Simulation summary

[r²SCAN+U] Co3TiO5 (C2, no. 5): volume = 10.3 Å³/atom
[DFT-r2SCAN] LaGa2Ge2 (P-3m1, no. 164): density = 6.17 g/cm³, energy above competing phases = 33 meV/atom, cohesive energy = 3.97 eV/atom, states at Fermi level = 0.34 per eV per atom
[r²SCAN+U] CoFeVO5 (C2/c, no. 15): largest atomic moment = 3.94 μB, magnetisation = 0.00 T, lead of parallel spins over the best other order = -79 meV per magnetic atom
[DFT-r2SCAN] Mn2FePd6Cu (I-4m2, no. 119): volume = 14.3 Å³/atom
[r²SCAN+U+rVV10] Cs2AgMnCl6 (P4/mmm): net magnetic moment = 0.40 μB/atom
[DFT-r2SCAN] RbGd2Cl7 (Cmmm, no. 65): density = 3.44 g/cm³, energy above competing phases = 36 meV/atom, cohesive energy = 4.33 eV/atom; vs lab value: RbGd2Cl7 (Pnma): density = 3.7 g/cm³ (Ce-doped)
[HSE06+D3] NbOI2 (C2, no. 5): calculated band gap = 1.72 eV; vs lab value: NbOI2 (C2): optical gap = 1.74 eV (nanostructure, 100 nm, optical absorption)
[r²SCAN+U+rVV10] FeI3 (R-3): largest atomic moment = 3.88 μB, magnetisation = 0.00 T, lead of parallel spins over the best other order = -10 meV per magnetic atom
[DFT-HSE06] V2O5 (Cc, no. 9): calculated band gap = 4.34 eV; vs lab value: V2O5 (Pmmn): band gap = 2.1 eV
[DD-RSH-CAM] Sc2Cl3 (C2/m): calculated excess of the least direct gap over the band gap by DD-RSH-CAM = 0.05 eV
[DFT-r2SCAN] TlMnO3 (Pnma, no. 62): density = 9.06 g/cm³, cohesive energy = 4.19 eV/atom, states at Fermi level = 0.157 per eV per atom
[DFT-r2SCAN] ScMgRuAu (F-43m, no. 216): shear modulus = 50 GPa, Young's modulus = 133 GPa
[the RPA on formation and cohesion (on PBEsol's orbitals)] Ca2PF (Pmmn): formation energy by the RPA = -2.30 eV per atom, cohesive energy by the RPA = 4.04 eV per atom
[r²SCAN+rVV10] HgRuBr2F4 (C2/m, no. 12): formation energy = -1.42 eV/atom
[HSEsol] monoclinic NaSbS2 (C2/c): calculated least direct gap = 1.44 eV, calculated band gap with spin-orbit coupling = 1.37 eV, density = 3.68 g/cm³, energy above competing phases = -55 meV/atom; vs lab value: band gap = 1.73 eV (monoclinic, powder, 300 K, UV-Vis diffuse reflectance); NaSbS2 (alloy, Fm-3m): smallest direct gap = 2.0 eV (film, optical absorption); NaSbS2 (β, NaCl type, high-temperature modification, Fm-3m): density = 3.54 g/cm³ (directly measured, not X-ray density)
[DFT-r2SCAN] TiIrSn (F-43m), no spin: bulk modulus = 160 GPa